Simulation summary

* cubic MoTiBa2O6 (space group #225): CHGNet 0.3.0 (machine-learned potential) (remark: without LO-TO splitting) ω_max(Γ) 676 1/cm
* rutile germanium dioxide, at a pressure of 4.5 GPa: PBE (remark: doubtful; without LO-TO splitting) ω_max(Γ) 830 1/cm [measured: GeO2 (rutile-type, P42/mnm) at ambient pressure: highest zone-centre phonon 873 cm⁻¹ (300 K, micro-Raman spectroscopy)]
* Li3La (space group P4/mmm): PBEsol (remark: without LO-TO splitting) ω_max(Γ) 309 1/cm
* MoSTe (space group R3m), +3% biaxial strain in the (0001) plane: LDA (remark: without LO-TO splitting) ω_max(Γ) 394 1/cm
* tetragonal Zn2PCl (space group #115), in the unit cell of Ni2PCl: SevenNet-0 (machine-learned potential) (remark: doubtful: it relaxed to a cell whose proportions differ from the given one's by over 8%; without LO-TO splitting) ω_max(Γ) 480 1/cm
* monoclinic InScSi2O7 (space group #5): SevenNet-l3i5 (machine-learned potential) (remark: without LO-TO splitting) ω_max(Γ) 1102 1/cm
* orthorhombic ZrTiO4 (zirconium titanate) (space group #65), under biaxial strain of +0.8% in the (100) plane: PBE (remark: without LO-TO splitting) ω_max(Γ) 750 1/cm [measured: unstrained ZrTiO4 (alloy, Pbcn): highest zone-centre phonon 799 cm⁻¹ (Raman spectroscopy)]
* orthorhombic Ta2O5 (tantalum pentoxide) (space group #65), -2% [010] uniaxial strain: CHGNet 0.3.0 (machine-learned potential) (remark: without LO-TO splitting) ω_max(Γ) 813 1/cm
* tetragonal ScLaCoO4 (space group #107): CHGNet 0.3.0 (machine-learned potential) (remark: without LO-TO splitting) ω_max(Γ) 825 1/cm
* cinnabar-type mercury telluride: PBE (remark: without LO-TO splitting) ω_max(Γ) 167 1/cm [measured: HgTe (zinc blende, F-43m): highest zone-centre phonon 116 cm⁻¹ (film, 1.5 K, resonant Raman scattering)]
* rhombohedral Al2AsSb (space group #160), +2% [11-20] uniaxial strain: PBE (remark: without LO-TO splitting) ω_max(Γ) 344 1/cm
* Ca2STe (space group P-6m2): optB88-vdW (remark: without LO-TO splitting) ω_max(Γ) 242 1/cm
* trigonal GaInN2 (space group #156), -0.5% [11-20] uniaxial strain: MACE-MPA-0 (machine-learned potential) (remark: without LO-TO splitting) ω_max(Γ) 635 1/cm
* rhombohedral AlGaIn2O6 (space group #146): PBE (remark: without LO-TO splitting) ω_max(Γ) 626 1/cm
* orthorhombic Y2PF3 (space group #65), at a pressure of 4 GPa: PBEsol (remark: without LO-TO splitting) ω_max(Γ) 556 1/cm
* trigonal SiGe (space group #156), +3.6% [11-20] uniaxial strain: PET-OMat-S (machine-learned potential) (remark: without LO-TO splitting) ω_max(Γ) 459 1/cm [measured: Si0.5Ge0.5 (diamond-type random alloy, Fd-3m): highest zone-centre phonon 490 cm⁻¹ (film, 300 K, Raman scattering)]
* A-type lanthanum oxide, under biaxial strain of -1.5% in the (0001) plane: revPBE (remark: without LO-TO splitting) ω_max(Γ) 420 1/cm [measured: unstrained La2O3 (P-3m1): highest zone-centre phonon 408 cm⁻¹ (single crystal, Raman spectroscopy)]
* tetragonal SnSi2Ge3 (space group #119): SevenNet-l3i5 (machine-learned potential) (remark: without LO-TO splitting) ω_max(Γ) 337 1/cm
* TiNiZn2 (space group P4/mmm): SevenNet-0 (machine-learned potential) (remark: doubtful: it relaxed to a cell whose proportions differ from the given one's by over 8%; without LO-TO splitting) ω_max(Γ) 218 1/cm
* trigonal Al3Ga3P5As (space group #156): GFN1-xTB (tight binding) (remark: without LO-TO splitting) ω_max(Γ) 415 1/cm
* WS2, sheet, +1% biaxial strain in its plane: PBE (remark: without LO-TO splitting) ω_max(Γ) 416 1/cm
* alpha-MoB2 (space group P6/mmm): PET-OMat-S (machine-learned potential) (remark: without LO-TO splitting) ω_max(Γ) 855 1/cm
* tetragonal Al2NiTi (space group #139), +4.5% [001] uniaxial strain: MEAM (force field) (remark: doubtful: it relaxed to a cell whose proportions differ from the given one's by over 8%; without LO-TO splitting) ω_max(Γ) 387 1/cm
* MoSe2, sheet, -1% biaxial strain in its plane: RPBE (remark: without LO-TO splitting) ω_max(Γ) 332 1/cm